According to GGA-PBEsol, ordered AlP0.6As0.4 (I-4m2, tetragonal) has an elastic modulus C13 of 61.37 GPa, an elastic modulus C33 of 118.8 GPa, an elastic modulus C44 of 56.08 GPa, a Poisson's ratio (Voigt–Reuss–Hill average) of 0.273, an empirically estimated Vickers hardness of 6.527 GPa and a v_L (polycrystal) of 6.878 km s⁻¹.
At the rev-vdW-DF2 level, the copper fluoride CuF (I4/mmm, tetragonal) shows a net magnetization of 0.0 μ_B/atom.
At the GGA-PBE level, a sheet of PtSe2 shows an average electron effective mass of 0.30 m_e.
According to WC, VW2CN2 (P3m1, trigonal) has a calculated VBM–CBM gap of 0.0 eV.
According to GGA-PBE, Mg2FeB6 (C2/m) has a D_calc of 3.521 g/cm3, an avg. NN distance r_NN of 1.948 Å, a length of lattice vector a of 8.546 Å, a b-axis length of 3.017 Å, a cell length c of 6.218 Å and a conventional-cell β of 95.05 degrees.
At the GGA-PBE level, yavapaiite-type BaSnP2O8 (-4.5% [010] uniaxial strain, lateral dimensions fixed) shows a calculated VBM–CBM gap of 4.0 eV. Experiment gives unstrained BaSnP2O8 (C2/m) an optical gap of 3.65 eV (UV absorption edge, UV-Vis absorption).
According to HSE, In2Ga2Se3Te (P3m1, trigonal) has a calculated smallest direct gap of 0.579 eV.
At the PW91 level, the calcium magnesium tantalum nitride CaMgTa2N4 (I-4m2, tetragonal) (biaxial ε_∥ = -2.25%, (001) plane) shows a density of states N(E) averaged over approximately E_F ± 0.2 eV of 0.252 states/eV per atom.
According to PET-OMat-S (machine-learned potential), rorisite (CaFCl) (P4/nmm) has a Voigt–Reuss–Hill shear modulus of 23.67 GPa, a Hill Young's modulus E_H of 61.17 GPa, an elastic modulus C11 of 95.67 GPa, an elastic modulus C12 of 32.00 GPa, an elastic modulus C13 of 39.55 GPa and an elastic modulus C33 of 49.69 GPa.
According to GGA-PBE, Pb2SbNbO6 (Amm2) (+2.4% biaxial strain in the (001) plane, other dimensions held) has an average electron effective mass of 0.55 m_e.
According to GFN1-xTB (tight binding), WMoS2Se2 (P-6m2, hexagonal) (biaxial ε_∥ = -1.5%, (0001) plane) has a V/N of 18 Å³ per atom.
According to GGA-PBE, the indium gallium aluminum oxide In2GaAlO6 (R3, rhombohedral) (remark: without LO-TO splitting) has a maximum zone-center phonon frequency (no LO-TO splitting) of 631 cm-1.
At the LDA level, intermetallic BaHfZn2 (P4/mmm, tetragonal) (under uniaxial strain of -1% in the [110] direction) shows a density of states N(E) averaged over approximately E_F ± 0.2 eV of 0.641 states/eV per atom and a mean Fermi speed of 4.035 10⁵ m/s.
According to r²SCAN, TiSi2GeO8 (P-1) (at 8 GPa) has a longest Si–X distance (X = first-shell neighbor) of 1.820 Å and a volume change of -2.749 %.
According to LDA, Pt2SSe2Te (P3m1, trigonal) has an E_f of 0.0 eV/atom.
At the PBE+U level, the barium cobalt rhodium oxide Ba3CoRhO6 (C2/c, monoclinic) shows a net magnetization of 0.2 μ_B/atom.
At the r²SCAN+rVV10 level, Sn4S6TeSe (Pm, monoclinic) (remark: doubtful: it includes the strain energy of another functional's geometry) shows an E_f of -0.5 eV/atom.
At the r²SCAN+rVV10 level, a sheet of TiSSe shows a WF of 5.6 eV.
According to revPBE, SbTaO4 (Cmmm) (remark: doubtful) has a directionally averaged hole effective mass (harmonic mean) of 1.320 m_e.
At the GGA-PBEsol level, the platinum palladium nickel germanide PtPdNi2Ge4 (Pm, monoclinic) (under uniaxial strain of -2.4% in the [010] direction) (remark: doubtful) shows a strain energy of 2.572 meV per atom.
According to LDA, MoSSe (P63mc, hexagonal) has a calculated VBM–CBM gap of 0.6 eV. In the lab, MoSSe (Janus 1H monolayer, P3m1) shows an optical gap of 1.75 eV (monolayer, 77 K, photoluminescence).
According to GGA-PBE, ordered AlP0.25As0.75 (I-42m, tetragonal) has an elastic modulus C13 of 51.97 GPa, an elastic modulus C33 of 108.9 GPa, an elastic modulus C44 of 53.42 GPa, a Poisson's ratio (Voigt–Reuss–Hill average) of 0.255, an empirically estimated Vickers hardness of 6.271 GPa and a v_L (polycrystal) of 6.182 km s⁻¹.
According to GGA-PBEsol, Mg5ZnO6 (Cmmm) (at 5 GPa) has a length of lattice vector a of 4.181 Å, a b-axis length of 12.55 Å, a cell length c of 4.181 Å, a D_calc of 4.283 g/cm3, an avg. NN distance r_NN of 2.081 Å and a shortest Zn–neighbor distance in the first coordination shell of 2.090 Å.
At the LDA level, YSc2GaN4 (P4/mmm) shows a Voigt–Reuss–Hill shear modulus of 134.7 GPa, a Hill Young's modulus E_H of 330.4 GPa, an elastic modulus C11 of 372.7 GPa, an elastic modulus C12 of 79.11 GPa, an elastic modulus C13 of 128.2 GPa and an elastic modulus C33 of 404.2 GPa.
According to MACE-MPA-0 (machine-learned potential), ordered Hf0.5Ti0.5N (C2/m, monoclinic) (biaxial ε_∥ = +3%, (100) plane) has a V/N of 11 Å³ per atom.
According to r²SCAN0, W2Mo2S7Se (Pm, monoclinic) (biaxial ε_∥ = -1.5%, (001) plane) has a calculated VBM–CBM gap of 2.2 eV.
According to r²SCAN, ordered Nb0.5Ta0.5C (P4/mmm, tetragonal) (remark: without LO-TO splitting) has a maximum zone-center phonon frequency (no LO-TO splitting) of 594 cm-1.
According to GGA-PBE, the barium lead hafnium oxide BaPbHf2O6 (P4/mmm, tetragonal) has a calculated VBM–CBM gap of 3.4 eV.
According to PET-OMat-S (machine-learned potential), In3GaN4 (P-43m) has a compression modulus of 128 GPa.
At the r²SCAN level, HfTiSi4 (Amm2) shows a density of states N(E) averaged over approximately E_F ± 0.2 eV of 0.207 states/eV per atom.
According to HSE06@PBE, ordered Sn0.75Si0.25O2 (P2/m, monoclinic) has a calculated smallest direct gap of 3.230 eV.
According to RPBE, CuO (P42/mmc) (at 2 GPa) has a V/N of 12 Å³ per atom. When CuO (C2/c) at ambient pressure is measured, the volume is 9.85 Å³/atom (diffraction).